DFT results

[DFT-r2SCAN] B3VW4 (space group P4/mbm, No. 127): theoretical energy band gap = 0.00 eV
[DD-r2SCANH] LiB13C2 (space group Imma): theoretical energy band gap = 3.64 eV
[DFT-r2SCAN] Ta2Nb10SnC4P7 (space group P-6m2): theoretical energy band gap = 0.00 eV
[DFT-HSE06] Ge2O7Si2 (space group C2/c, No. 15): theoretical energy band gap = 6.04 eV
[DD-r2SCANH with spin-orbit coupling] Ba3O5Ti (space group R3c, No. 161): theoretical energy band gap = 5.58 eV
[DFT-HSE06] zinc sulfide (space group Pbam, No. 55): theoretical energy band gap = 3.47 eV; vs experimental value: ZnS (cubic, F-43m): band gap = 3.68 eV (298 K)
[DFT-HSE06] olivine cadmium orthogermanate: theoretical energy band gap = 2.81 eV; vs experimental value: band gap = 3.15 eV (powder, photoelectrolysis spectra)
[DFT-HSE06] alpha-cristobalite silica: theoretical energy band gap = 7.50 eV; vs experimental value: SiO2 (amorphous, fused silica): band gap = 9.0 eV (298 K)
[an optimally tuned hybrid with spin-orbit coupling] Ca2O6PbTi (space group P21/c, No. 14): theoretical energy band gap = 3.60 eV
[DFT-HSE06] CdHg3O16PbSn3Zn4 (space group P2, No. 3): theoretical energy band gap = 1.21 eV
[GW (G₀W₀@r2SCAN)] In2MgN2S2Zn (space group Pca21, No. 29), start: r²SCAN: theoretical energy band gap = 1.72 eV
[G0W0 with spin-orbit coupling] PZT 25/75 (space group I4mm, No. 107): theoretical energy band gap = 3.43 eV